Computed values

Compound & Space group & Case & Functional & Remark & Result & experiment \\
\hline
F6MnTl2 & #216 & - & DFT (r2SCAN) & - & volume 17 Å³ per atom & - \\
AlO4P & #62 & - & DFT (r2SCAN) & - & volume 10 Å³ per atom & AlO4P (P3121): volume = 12.86 Å³/atom (diffraction) \\
AlLi2Pt5 & #55 & - & DFT (r2SCAN) & - & bulk modulus 178 GPa & - \\
BBeTa & #105 & - & DFT (r2SCAN) & - & volume 10 Å³ per atom & - \\
GaTi2V & #63 & double counting: fixed, bands: pbesol, kelvin: 600 & PBEsol+DMFT at 600 K with a fixed double counting, paramagnetic & - & paramagnet's gap by DMFT 0.0 eV; mass enhancement by DMFT 1.38; electronic heat capacity coefficient γ by DMFT, per formula unit 11.0 mJ/(mol K²); paramagnet's largest lasting local moment along one axis by DMFT 0.60 μB; largest instantaneous local moment along one axis by DMFT 1.98 μB & - \\
Au2MoS4 & #11 & - & r2SCAN+rVV10 & - & net magnetic moment 0.0 μB per atom & - \\
SbSc & #194 & - & r2SCAN+rVV10 & - & net magnetic moment 0.0 μB per atom & - \\
Sn3S4 & C2/m & - & r2SCAN+rVV10 & - & bulk modulus 40 GPa & - \\
Ba4Mn2TiSnO11 & P42/mmc & (100) surface & DFT (r2SCAN) & may be polar & surface energy 1.0 J/m² & - \\
O18S6 & #148 & - & r2SCAN+D4 & - & lattice energy 125.9 kJ/mol & - \\
Ba2IrO6Sr & #12 & - & hybrid DFT (HSE06) & - & calculated least direct gap 2.00 eV & - \\
Cu3O12PrScTc3 & #13 & - & r2SCAN+U+rVV10 & 4f levels left out & calculated band gap 0.7 eV & - \\
Cu2Se3 & #10 & - & r2SCAN+rVV10 & - & formation energy -0.1 eV per atom & - \\
In2S3 & #164 & non-spin-polarized & r2SCAN+rVV10 & - & density 4.45 g/cm³; cohesive energy 3.64 eV/atom & In2S3 (I41/amd): cohesive energy = 3.45 eV per atom (heats of formation); In2S3 (β, I41/amd): density = 4.613 g/cm³ (single crystal) \\
Fe3Se5Ta & #11 & - & r2SCAN+rVV10 & - & formation energy -0.5 eV per atom & - \\
P4Sr3Y2 & #146 & - & DFT (r2SCAN) & - & density 3.92 g/cm³; energy above competing phases 133 meV/atom; cohesive energy 4.42 eV/atom & - \\